DFT results

We ran PET-OMat-S+D3(BJ) (machine-learned potential) on skippenite (Bi2Se2Te) [R-3m, #166] ((0001)-plane biaxial strain: +0.75%) and found that its lowest optical phonon at the zone centre (negative if imaginary) is 40.70 cm⁻¹.

We ran optB88-vdW on 3R-NbSe2 [R3m, #160] and found that its density of states within about 0.2 eV of the Fermi level is 1.001 states/eV per atom and its mean Fermi velocity is 2.176 10⁵ m/s.

We ran rev-vdW-DF2 on 2H-MoTe2 [P6_3/mmc, #194] and found that its volume is 26 Å³/atom. Experiment gives it a volume of 24.96 Å³/atom (diffraction).

When Co4HfGa3 [Im-3m] is calculated with RPA@PBEsol (remark: doubtful: it includes the strain energy of another functional's geometry), the energy of formation is -0.3 eV/atom.

We ran DFT (PBEsol) on AgTl2AlF6 [Fm-3m, #225] and found that its calculated band gap is 2.9 eV.

When VTa2 [P-3m1] is calculated with TASK, the density of states within about 0.2 eV of the Fermi level is 1.389 states/eV per atom and the mean Fermi velocity is 3.484 10⁵ m/s.

When Pd3PtSi2 [I-42d, #122] is calculated with DFT (PBEsol), the transverse speed of sound in a polycrystal is 2.317 km/s and the elastic Debye temperature is 314.4 K.

We ran evGW@r2SCAN on TlInSeCl6 [I-4] (-0.8% uniaxial strain along [001]) and found that its calculated smallest direct gap is 4.636 eV.

We ran DFT-LDA on Zr2SSeTe2 [P3m1, #156] (uniaxially strained by +0.8% along [11-20]) and found that its density of states within about 0.2 eV of the Fermi level is 0.430 states/eV per atom.

We ran r2SCAN meta-GGA on Hf2S [P6_3/mmc, #194] (uniaxially strained by +1.2% along [11-20]) and found that its energy relative to the unstrained cell is 1.306 meV/atom and its uniaxial stress, positive in tension is 1.928 GPa.

We ran HSE06 hybrid DFT on CrB-type YGe (uniaxially strained by -1.2% along [100]) (remark: without LO-TO splitting) and found that its top optical phonon is 213 cm-1.

When Ag2InBS4 [I-4] (on the lattice of Ag2GaBS4) is calculated with vdW-DF-cx, the calculated band gap is 1.4 eV.